Calculated properties

r2SCAN run on cubic CsLiMoO₄ finished: average volume per atom = 21.3 A^3/atom
PBE+U run on NaMn3F7 (Imma) finished: average volume per atom = 13.9 A^3/atom
PBE run on PtCoTaAs₃ (Pmc2₁) finished: average volume per atom = 15.9 A^3/atom
PBE run on monoclinic ZrO₂ (P2₁/c), +1.5% biaxial strain in the (001) plane finished: average volume per atom = 12.2 A^3/atom; vs experiment: unstrained ZrO2 (P21/c): volume 11.72 Å³/atom (diffraction)